r²SCAN+rVV10 run on (11-20) CrCdO6I surface in P312, no. 149, 10.2-Å-thick slab (remark: not the ground state) finished: net magnetic moment = 0.2 μB/atom
PET-OMAD-S (machine-learned potential) run on Cu4GaTe5 in R3m finished: volume = 26 Å³/atom
LDA run on (100) K2HgSeTe surface in P21/m, no. 11, 15.9-Å-thick slab (remark: doubtful: it includes the strain energy of another functional's geometry) finished: surface energy = 0.1 J/m2
SevenNet-0 (machine-learned potential) run on VPd4Cu3 in Pmma, neutral V-on-Pd antisite (site 1 of 2), 32-atom cell, from the pure elements finished: formation energy = 0.3 eV
HSE03 run on Ta3Ru in Pm-3n, no. 223, neutral tantalum vacancy, supercell of 32 atoms finished: density of states within about 0.4 eV of the Fermi level = 0.583 states/eV per atom
r2SCAN run on CaIr4Si2 in P42/mnm, neutral Ir vacancy, 28-atom cell, from the pure elements finished: formation energy = 1.9 eV
r²SCAN+D4 run on Na5InO4 in Pmmn, no. 59 finished: computed smallest direct gap = 2.375 eV
MN15-L run on Rb2VMnF6 in Fm-3m (remark: doubtful) finished: largest spin moment on one atom = 4.643 μB
N12 run on Cs2SiH6 in Fm-3m, (110) surface, 11.8 Å film (remark: doubtful: it includes the strain energy of another functional's geometry) finished: surface energy = 0.1 J/m2
mBEEF run on Zn4SSe3 in I-42m, no. 121 finished: computed widest gap near the Fermi level = 2.266 eV, computed gap between filled and empty levels = 2.266 eV
HSE06 run on Ti4CoRu5Ir2Al4 in Imm2, middle pair (remark: doubtful: it includes the strain energy of another functional's geometry) finished: interaction energy of the pair (negative for attraction) = 0.142 eV
HSE06 run on Ni3Cu5 in Cmmm, no. 65 finished: elastic Debye temperature = 323.1 K
HSE12s+SOC run on NbRh in P4/mmm, no. 123 finished: density of states within about 0.2 eV of the Fermi level = 0.696 states/eV per atom, mean Fermi velocity = 7.083 10⁵ m/s
HSE06 run on coesite (SiO2) finished: lattice constant a = 7.193 Å, lattice constant b = 12.43 Å, lattice constant c = 7.176 Å, β of the conventional cell = 119.9 °; vs observed: a = 7.146, b = 12.392, c = 7.178 Å (single crystal, single-crystal X-ray diffraction, on the paper's own axes)
r²SCAN+D3(BJ)-ATM run on TaNb2VN4 in P3m1, no. 156, neutral niobium vacancy (site 2 of 2), supercell of 32 atoms finished: density of states within about 0.4 eV of the Fermi level = 0.232 states/eV per atom
HSE06 run on Nb3S4 in P63/m, no. 176, bromine atom occupying a sulfur lattice site (6-fold site), 1 out of 16 finished: density of states within about 0.4 eV of the Fermi level = 0.298 states/eV per atom
PBEsol+DMFT run on (100) Pt3Ni surface in I4/mmm, no. 139, 7.7-Å-thick slab finished: largest lasting moment of a d shell in the paramagnet = 0.591 μB, largest instantaneous moment of a d shell = 1.062 μB, mass enhancement of the quasiparticles = 1.568
r2SCAN run on Rb4HCl3 in Cmmm, no. 65, tellurium atom occupying a chlorine lattice site (site 1 of 2), 1 out of 12 finished: lattice constant a = 9.184 Å, lattice constant b = 13.12 Å, lattice constant c = 4.683 Å, mean distance from the doped site to its 6 nearest neighbours = 3.583 Å, change in volume per atom = 2.331 %
HSEsol run on (10-10) Mg2Ni3As surface in P63/mmc, no. 194, 4.3-Å-thick slab finished: work function = 3.9 eV
DD-RSH-CAM run on YSc2InN4 in C2/m finished: computed widest gap near the Fermi level = 2.007 eV, computed gap between filled and empty levels = 2.007 eV
PBEsol run on (001) Ba2CuP2O8 surface in C2/m, no. 12, 6.6-Å-thick slab (remark: not the ground state) finished: largest spin moment on one atom = 0.612 μB
PET-MAD-S 1.6 (machine-learned potential) run on (11-20) Hf4C2SbAs surface in P-6m2, no. 187, 6.7-Å-thick slab finished: surface energy = 2.2 J/m2
PBEsol run on KGaPo2 in I4/mcm, Pb substituting for Ga, 1 in 8 (remark: doubtful) finished: net spin moment of the cell = 0.390 μB, largest spin moment on one atom = 0.028 μB
HSE06 run on HfZrS2Te2, antimony atom occupying a tellurium lattice site in a sheet, 25% Sb substitution finished: computed gap between filled and empty levels = 0.000 eV
SOGGA run on (10-10) BeZn2STe2 surface in P63mc, no. 186, 3.5-Å-thick slab finished: surface energy = 0.3 J/m2
r2SCAN run on SrMg3SnN4 in Cm, no. 8, neutral nitrogen vacancy (site 4 of 4), supercell of 27 atoms finished: net spin moment of the cell = 1 μB, largest spin moment on one atom = 0.057 μB
r2SCAN run on ScRu2P2 in I4/mmm, no. 139 finished: density of states within about 0.2 eV of the Fermi level = 0.365 states/eV per atom
SCAN+rVV10 run on YRh2B2C in I4/mmm finished: density of states within about 0.2 eV of the Fermi level = 0.318 states/eV per atom
r²SCAN+SOC run on Mg6AuBi2 in P-62m (remark: doubtful: it includes the strain energy of another functional's geometry) finished: formation energy = -0.4 eV/atom
PBEsol run on WAl5 in P6322, no. 182, bismuth atom occupying an aluminum lattice site (site 3 of 3), 1 out of 30 finished: substitution energy = 2.7 eV
PBEsol run on NaAcPb2SeS3 in Imm2, no. 44 finished: formation energy = -1.1 eV/atom
AM05 run on scheelite-type YVO4 in I41/a, (101) surface, 9.1 Å film finished: ionization energy = 5.8 eV